Computed values

## ordered Ga0.75Al0.25Sb (P-43m)
GW (G0W0 from PBEsol) results
calculated electronic band gap: 0.89 eV

## NiAs-type NiSb
DFT (PBEsol) results
K0: 129 GPa

## yttrium scandium indium nitride (YScInN3) (I4mm)
PET-MAD-S 1.6 (machine-learned potential) results
remark: without LO-TO splitting
ω_max(Γ): 587 cm-1

## calcium magnesium arsenide (CaMg2As2) (P-3m1), +1.5% biaxial strain in the (0001) plane
DFT (PBEsol) results
atomic volume: 23.4 Å^3/atom
experimental value: unstrained CaMg2As2 (P-3m1): volume 23.26 Å³/atom (diffraction)